Calculations on Zr2TiAl3 (space group R-3m) with r2SCAN meta-GGA yield a V/N of 18 Å³/atom.
Calculations on Ti2HgO (space group R-3m, #166) with r2SCAN meta-GGA yield a V/N of 14 Å³/atom.
With r2SCAN+D4, we obtain for silicon(IV) sulfide (space group P21/c, #14) a V/N of 24 Å³/atom. In the lab, SiS2 (I-42d) shows a volume of 21.34 Å³/atom (diffraction).
With GGA-PBEsol, we obtain for TlSr2NbO6 (space group P21/c) a V/N of 14 Å³/atom.
With r2SCAN+rVV10, we obtain for diantimony trioxide (space group Fd-3m, #227) a V/N of 17 Å³/atom. When Sb2O3 (Fd-3m) is measured, the volume is 17.34 Å³/atom (diffraction).
Calculations on Ba5Sr2O5(O2)2 (space group I4/mmm, #139) with HSEsol yield a V/N of 18 Å³/atom.
Calculations on bixbyite-type thallium sesquioxide (NM calculation) with HSE06 hybrid DFT yield a V/N of 15 Å³/atom. Measurements on Tl2O3 (Ia-3) find a volume of 14.62 Å³/atom (diffraction).
With r2SCAN meta-GGA, we obtain for vysotskite (palladium monosulfide) (space group P42/m, #84) a V/N of 17 Å³/atom. Measurements on PdS (P42/m) find a volume of 17.08 Å³/atom (diffraction).
Calculations on indium oxide chloride (space group Pmmn, #59) with r2SCAN+rVV10 yield a V/N of 19 Å³/atom.
With r2SCAN meta-GGA, we obtain for Zr3NbMoMnGe3 (space group P212121, #19) a V/N of 18 Å³/atom.
With r2SCAN+rVV10, we obtain for HfV2MoO10 (space group Pc, #7) a V/N of 16 Å³/atom.
Calculations on Al2CTe (space group I-42d, #122) with r2SCAN meta-GGA yield a V/N of 19 Å³/atom.
Calculations on YFe2O5 (space group P-1, #2) with r2SCAN+U yield a V/N of 12 Å³/atom.
With r2SCAN meta-GGA, we obtain for BiMgSbO6 (space group P42nm, #102) a V/N of 12 Å³/atom.
Calculations on Sc2TaC2Br (space group P63/mmc, #194) with r2SCAN meta-GGA yield a V/N of 15 Å³/atom.
Calculations on ScIrS3 (space group R-3, #148) with r2SCAN meta-GGA yield a V/N of 19 Å³/atom.